Simulation summary

Crystal & Symmetry & System & experimental value & Functional & Result \\
\hline
zinc-blende GaP & F-43m & on the lattice of AlP & unstrained GaP (sphalerite, F-43m): band gap = 2.24 eV (298 K) & GW (G0W0@PBE) & calculated E$_{g}$ 2.23 eV \\
In2SeS & P-6m2 & +1.6% biaxial strain in the (0001) plane & - & SevenNet-l3i5+D3(BJ) (machine-learned potential) & volume per atom 28.7 Å³ per atom \\
CdB$_{2}$ZrO$_{6}$ & R-3 & - & - & PBEsol & CBM effective mass 0.60 m₀ \\
SnSi$_{3}$ & P-4m2 & +2% (110) biaxial strain, out-of-plane dimension fixed & - & GFN1-xTB (tight binding) & energy difference ΔE with respect to the unstrained lattice 10.18 meV/atom; mean in-plane normal stress in the tension-positive convention 3.202 GPa \\
Mg$_{3}$Al$_{2}$O$_{6}$ & R3m & +1.6% (0001) biaxial strain, out-of-plane dimension fixed & - & PBE+D3 & CBM effective mass 0.34 m₀ \\
LiBiO$_{3}$ & R-3 & - & - & PBE+D3 & enthalpy of formation -1.20 eV per atom \\
Cl & - & sheet & - & rev-vdW-DF2 & workfunction 7.02 eV \\
Zn2AsBr & R3m & - & - & optB88-vdW & volume per atom 26.2 Å³ per atom \\
In$_{4}$SbAs$_{2}$P & P-42m & - & - & PBE+D3 & lowest Γ-point phonon frequency excluding acoustic modes (imaginary reported as negative) 44.95 1/cm \\
TiTaSi$_{2}$ & P-6m2 & - & - & PBEsol & lowest Γ-point phonon frequency excluding acoustic modes (imaginary reported as negative) 134.8 1/cm \\
GaB$_{2}$As$_{3}$ & Imm2 & -0.5% biaxial strain parallel to (001) & - & revPBE & CBM effective mass 0.34 m₀ \\
rock-salt AgBr & Fm-3m & started as rocksalt & shear modulus = 8.7 GPa (treated as isotropic solid), Young's modulus = 24.7 GPa, C11 = 56.1 GPa (300 K), C12 = 33 GPa (single crystal, 293 K, ultrasonic), C44 = 7.2 GPa (single crystal, 293 K, ultrasonic), Poisson's ratio = 0.401 (treated as isotropic solid) & GFN1-xTB (tight binding) & arithmetic mean of the Voigt and Reuss shear moduli 10.83 GPa; modulus of elasticity (Hill average) 30.48 GPa; C$_{11}$ 85.41 GPa; C$_{12}$ 39.51 GPa; C$_{44}$ 6.20 GPa; polycrystalline Poisson's ratio ν (Hill average) 0.407 \\
rocksalt HfN & - & - & density = 13.94 g/cm³ (cubic, theoretical (X-ray) density), a = 4.525 Å (rock-salt) & r²SCAN & ρ 13.93 g/cc; a-axis lattice constant 4.511 Å; average of the 6 shortest interatomic distances from the Hf site 2.256 Å \\
CaFe$_{2}$PAs & I4mm & under uniaxial strain of -3% in the [100] direction, other dimensions fixed & - & LDA & calculated E$_{g}$ 0.00 eV \\
HCdOCl & P6$_{3}$mc & +2.4% uniaxial deformation along [11-20] & - & GLLB-SC & calculated minimum direct band gap 4.690 eV \\
PbZnSe$_{2}$ & R3m & - & - & LDA & reciprocal of the direction-averaged inverse hole effective mass 0.617 m₀ \\